rock-salt SrS (Fm-3m), -1% uniaxial strain along [001]
functional: optB86b-vdW
V/N: 26.9 A^3/atom
experiment: unstrained SrS (Fm-3m): volume 27.14 Å³/atom (diffraction)

fluorite-type PtAl2, +3% biaxial strain in the (110) plane
functional: PBEsol
electron-phonon resistivity at 300 K: 7.7 μΩ·cm

zinc-blende InP (F-43m), +1.2% uniaxial strain along [110]
functional: PBEsol
orientationally averaged effective hole mass (harmonic average): 0.106 m_e
shear modulus (VRH average): 32.26 GPa
Young's modulus (Voigt–Reuss–Hill average): 83.12 GPa
energy difference ΔE with respect to the unstrained lattice: 0.912 meV/atom
uniaxial stress (tension positive): 0.986 GPa
experiment: unstrained InP (F-43m): hole mass 0.6 m_e (298 K, density-of-states), shear modulus 33 GPa, Young's modulus 95 GPa (polycrystal)

Ti2CAs (R-3m)
functional: r²SCAN
bulk resistivity × MFP, directional mean: 11.61 10⁻¹⁶ Ω m²
basal-plane ρλ: 8.210 10⁻¹⁶ Ω m²
ρλ along the c-axis: 68.03 10⁻¹⁶ Ω m²
ν_H: 0.289
isotropic aggregate V_P: 7.199 km/s
shear sound speed (polycrystalline): 3.923 km/s